First-principles data

When SnSi4C5 [I-4m2] is calculated with PET-MAD-S 1.6 (machine-learned potential), the V/N is 11.4 Å3/atom.
When Ti4In2CN [P-3m1] (-1.5% uniaxial strain along [11-20]) is calculated with PBEsol, the V/N is 14.3 Å3/atom.
When B20 OsSi is calculated with r2SCAN, the V/N is 13.5 Å3/atom. Experiment gives OsSi (P213) a volume of 13.22 Å³/atom (diffraction).
When SrZrPd2Bi2 [R3m] is calculated with PBEsol, the V/N is 24.8 Å3/atom.
We ran PBEsol on Al7Te10 [R32] ((10-10) plane strained biaxially by -0.5%) and found that its V/N is 31.3 Å3/atom.
When Ce2TiO6 [P-3m1] is calculated with PBEsol, the V/N is 11.8 Å3/atom.
When antifluorite Rb2Se [Fm-3m] is calculated with LAK, the V/N is 43.7 Å3/atom. When Rb2Se (Fm-3m) is measured, the volume is 42.97 Å³/atom (diffraction).
We ran PBEsol on NiCu4 [R-3m] and found that its V/N is 11.0 Å3/atom.
We ran LDA on NaLaTi2O6 [Pmm2] and found that its V/N is 11.3 Å3/atom.
When Sn2CGe [P3m1] is calculated with PBE, the V/N is 23.1 Å3/atom.
We ran LDA on GeBi2Te4 [R-3m] ((0001) plane strained biaxially by +1%) and found that its V/N is 31.3 Å3/atom. Measurements on unstrained GeBi2Te4 (R-3m) find a volume of 29.61 Å³/atom (diffraction).
When LaGa2 [P6/mmm] ((0001) plane strained biaxially by +1.5%) is calculated with PBEsol, the V/N is 23.7 Å3/atom. In experiments on unstrained LaGa2 (P6/mmm), the volume is 23.71 Å³/atom (diffraction).